Simulation summary

B2 LaMg (space group Pm-3m) was studied in PBEsol, where its elastic stiffness coefficient c44 equals 38.47 GPa and its Poisson's ratio (Hill) equals 0.261. Within PET-OMat-S (machine-learned potential), AsLiMn (space group P4/nmm) (+1% biaxial strain in the (100) plane) is found to have a mean atomic volume of 15.8 Å^3/atom. In experiments on unstrained AsLiMn (P4/nmm), the volume is 18.72 Å³/atom (diffraction).